Compound  Symmetry  System  Functional  Remark  Result  experiment
KNbO3  Pm-3m  -  PET-OMat-S+D3(BJ) (machine-learned potential)  -  volume 13.1 Å³/atom  KNbO3 (P4mm): volume 12.98 Å³/atom (diffraction)
La2ScAlO6  R-3, no. 148  -  DFT-PBEsol  -  lattice constant a 5.556 Å; lattice constant c 13.36 Å; density 6.218 g/cm³; mean distance to the nearest neighbour 2.024 Å  -
LaAlPb  I41md  -  DFT (LDA)  doubtful: it includes the strain energy of another functional's geometry  energy of formation -0.37 eV/atom  -
La2TiNiS6  Fm-3m, no. 225  -  DFT-PBE  -  density of states within about 0.2 eV of the Fermi level 0.314 states/eV per atom  -
ordered Ga0.6In0.4N  R-3m, no. 166  -  DFT-PBE  -  density 7.656 g/cm³; mean distance to the nearest neighbour 2.197 Å; lattice constant a 3.144 Å; lattice constant c 38.69 Å; mean distance from the Ga site to its 6 nearest neighbours 2.172 Å  -
lithium metagermanate  Cmc2_1, no. 36  -  HSE06@PBE  -  calculated band gap 5.57 eV  optical gap 6.0 eV
magnesium diiodide  R-3m, no. 166  +3% (0001) biaxial strain, out-of-plane dimension fixed  r²SCAN+rVV10  -  energy relative to the unstrained cell 11.40 meV/atom; mean in-plane stress, positive in tension 1.682 GPa  -
GeInSbSe4  I-4m2, no. 119  -  RPBE  -  density of states within about 0.2 eV of the Fermi level 0.206 states/eV per atom  -
rhombohedral perovskite cesium triiodogermanate  -  -  DFT-r2SCAN  -  volume 45.3 Å³/atom  volume 42.79 Å³/atom (293 K, diffraction)
TiFeO3  R3c, no. 161  ε_biax = +0.5% in the (0001) plane  DFT-PBE  -  volume 10.5 Å³/atom  unstrained TiFeO3 (R-3): volume 10.53 Å³/atom (diffraction)
Ba2ZrSnO6  P4/mmm  -  DFT-PBEsol  -  calculated band gap 2.25 eV  BaZr0.5Sn0.5O3 (alloy, Pm-3m): band gap 4.2 eV (UV-vis diffuse reflectance at room temperature)
NaTi2Cr6O13  R-3, no. 148  -  PBE+U  -  energy of formation -2.56 eV/atom  -
Sr3Zr2S4Te3  I4mm, no. 107  -  DFT-r2SCAN  doubtful  density of states within about 0.4 eV of the Fermi level 0.189 states/eV per atom  -
ordered Mg0.75Zn0.25O  C2/m, no. 12  ε_biax = -2.4% in the (001) plane  DFT-PBEsol  -  volume 9.1 Å³/atom  -
hexagonal gallium monophosphide  -  -  DFT-PBEsol  -  volume 20.4 Å³/atom  GaP (F-43m): volume 20.24 Å³/atom (diffraction)
SnGeSi2O8  Pm  -2.25% biaxial strain in the (100) plane, other dimensions held  rigid-ion Morse (force field)  -  energy relative to the unstrained cell 20.25 meV/atom; mean in-plane stress, positive in tension -16.06 GPa  -
ordered HfSn0.5Ge0.5O4  Cm, no. 8  -  DFT-PBEsol  -  calculated band gap 2.54 eV  -
NiCu3  Cmmm  -  PET-OMat-S (machine-learned potential)  -  energy of formation 0.01 eV/atom  -
ordered PdSe0.75S1.25  R3, no. 146  ε_biax = +1.6% in the (0001) plane  DFT-r2SCAN  -  calculated band gap 0.00 eV  -
zinc-blende Si0.5Ge0.5  -  -  DFT (LDA)  doubtful: it includes the strain energy of another functional's geometry  energy relative to the P3m1 structure -10.35 meV/atom  -
PbSiSb2  P3m1  -  DFT-PBEsol  -  energy of formation 0.32 eV/atom  -
rock-salt yttrium(III) nitride  Fm-3m, no. 225  uniaxial [110] strain of +0.8%  GW (G0W0@PBE)  -  calculated band gap 0.51 eV  unstrained YN (Fm-3m): band gap 1.5 eV
ordered HfS0.5Se1.5  -  freestanding sheet, +6% equibiaxial in-plane strain  HSE06@PBE  -  calculated smallest direct gap 2.265 eV  -
CsAgF3  I4/mcm, no. 140  ε_biax = +0.8% in the (001) plane  DFT-r2SCAN  -  volume 17.7 Å³/atom  unstrained CsAgF3 (I4/mcm): volume 17.94 Å³/atom (diffraction)